Simulation summary

crystal, symmetry, case, method, remark, result, measured
GaInN₂, -, "(010) thin film, with a thickness of about 12 Å, orientation given in the ordered crystal's own axes", WC, -, theoretical direct band gap 0.557 eV, -
Al₇GaAs₈, "C2/m, no. 12", "neutral Al-site vacancy (VAl) (site 4 of 4), 32-atom supercell, referenced to the pure elements", DFT-PBEsol, -, defect formation energy 1.80 eV, -
BiSbTe3, R-3m, "sheet, 2 layers", optB88-vdW, -, electron affinity 4.54 eV, -
BaNaP, "P6̄2m, no. 189", "(101̄0)-oriented surface, 6.8 Å thick film", DFT-PBE, doubtful: it includes the strain energy of another functional's geometry, surface energy σ 0.57 J m⁻², -
Mo₂WNb, "Cmm2, no. 35", "(010)-oriented surface, 9.1 Å thick film", DFT-PBEsol, doubtful: it includes the strain energy of another functional's geometry, surface energy σ 3.21 J m⁻², -
Be₂CaAs₂, "P3̄m1, no. 164", "(112̄0)-oriented surface, 7.7 Å thick film", WC, -, theoretical band-gap energy 1.50 eV, -
CSi₃, "P3m1, no. 156", "(112̄0)-oriented surface, 11.8 Å thick film", DFT (LDA), doubtful: it includes the strain energy of another functional's geometry, surface energy σ 0.70 J m⁻², -
Sr2TiSnO6, I4/m, "(100) surface, 11.3 Å film", WC, -, valence band maximum below the vacuum level 6.06 eV, -
MoWTaS₆, -, "neutral S-site vacancy (VS) (next to 1 Mo and 2 Ta) in a sheet, supercell of 27 atoms", DFT-PBEsol, doubtful, E_vac − EF 5.81 eV, -
fcc Sn, -, "(111)-oriented surface, 11.2 Å thick film", DFT-PBE, -, mean nearest-neighbour (NN) spacing 3.332 Å; film thickness (nucleus to nucleus) 8.288 Å; shortest interatomic contact 3.332 Å, -
Hf₂SnZrSi₂O₁₂, "C2, no. 5", -, DFT-PBEsol, -, electron band mass 1.23 mₑ, -
CuPt-ordered In₂AsSb, -, "(112̄0)-oriented surface, 4.5 Å thick film", DFT-HSE06, -, theoretical direct band gap 2.114 eV, "InAs0.50Sb0.50 (alloy, zinc blende, F-43m): band gap 0.11 eV (film, 5 K, magneto-infrared transmission)"
2H-PbI₂, -, -, PBE+D3(BJ), -, mean electronic dielectric constant ε∞ 6.274; isotropically averaged refractive index n(λ → ∞) 2.505, "electronic permittivity 5.9 (along c, infrared reflectivity), refractive index 2.7"
SnGeO4, I-4m2, "(100) surface, 5.9 Å film", rigid-ion Morse (force field), -, surface energy σ 1.64 J m⁻², -
TaN, "P6̄2m, no. 189", "(101̄0)-oriented surface, 15.1 Å thick film", MACE-MPA-0 (machine-learned potential), -, surface energy σ 2.67 J m⁻², -
GeSi₂N₄, "P2₁/m, no. 11", -, PET-OMAD-S (machine-learned potential), -, volume 11.1 Å³ per atom, -
Zn₂CdMgO₄, "P3m1, no. 156", "neutral O-site vacancy (VO) (site 3 of 8), supercell of 48 atoms", r2SCAN+D3(BJ), -, M_tot per cell 0.000 μ_B; maximum spin magnetic moment on a single atom 0.000 μ_B, -
HfTiO4, Pc, -, GW (G0W0 from PBEsol), -, theoretical band-gap energy 4.68 eV, "HfTiO4 (orthorhombic, Pbcn): optical gap 3.42 eV (film, annealed, indirect allowed transition, XPS Hf:Ti 0.38:0.62, optical absorption)"
ScInSe₃, "P6₃/mmc, no. 194", "(112̄0)-oriented surface, 8.6 Å thick film", DFT-PBEsol, -, electron affinity 4.19 eV, -
PtSeTe, P3m1, -, DFT-PBE, doubtful: it includes the strain energy of another functional's geometry, heat of formation -0.33 eV/atom, -
trigonal Te, "P3₁21, no. 152", "(0001)-oriented surface, 13.9 Å thick film", DFT-r2SCAN, -, E_vac − EF 4.65 eV, "Te (A8, P3121): work function 4.76 eV (photoelectric)"
Be₂SiGeAs₄, "I4̄, no. 82", -, PBE+D3(BJ), -, electron band mass 0.30 mₑ, -
Suzuki phase MnNa₆Cl₈, -, "neutral Cl-site vacancy (VCl) (5-fold site), supercell of 30 atoms", PBE+U, -, M_tot per cell 9 μ_B; maximum spin magnetic moment on a single atom 4.638 μ_B, -
GaIn₂Sb₃, "Pm, no. 6", -, SevenNet-l3i5 (machine-learned potential), -, GH 13.76 GPa; Young's modulus (Voigt–Reuss–Hill average) 36.33 GPa; Poisson's ratio (Hill) 0.321; empirically estimated Vickers hardness 2.077 GPa, -
W₃GeSi₅, "Fmm2, no. 42", "(010)-oriented surface, 20.7 Å thick film", DFT-PBEsol, -, average DOS within approximately ±0.2 eV of the Fermi level 0.369 states/eV per atom, -
AlGa₂PAs₂, "I4̄m2, no. 119", "neutral antisite Al on the Ga sublattice (AlGa), supercell of 30 atoms", DFT-PBEsol, -, mean outward relaxation of the nearest neighbours around the defect 0.004 Å; displacement d_max of the most displaced host atom 0.008 Å, -
galena (PbS), "Fm3̄m, no. 225", "neutral antisite S on the Pb sublattice (SPb), 32-atom supercell, S-rich conditions", PET-OMat-S (machine-learned potential), -, defect formation energy 1.68 eV, -
B₆P₅N, "Cm, no. 8", "neutral B-site vacancy (VB) (site 2 of 4), 36-atom supercell, referenced to the pure elements", DFT-PBEsol, -, defect formation energy 3.19 eV, -
ReTiSi, -, "(101̄0) thin film, with a thickness of about 8 Å, orientation given in the ordered crystal's own axes", r2SCAN+SOC, -, E_vac − EF 4.57 eV, -
Cd₂SSe, "P3m1, no. 156", "(112̄0)-oriented surface, 6.4 Å thick film", DFT-PBE, -, surface energy σ 0.29 J m⁻², -
hcp Co, P63/mmc, "Mn substituting for Co, 1 in 36", DFT-PBEsol, -, substitution energy 0.60 eV, -
Mg2CuZnO4, Pmmm, -, DFT (LDA), -, heat of formation -1.97 eV/atom, -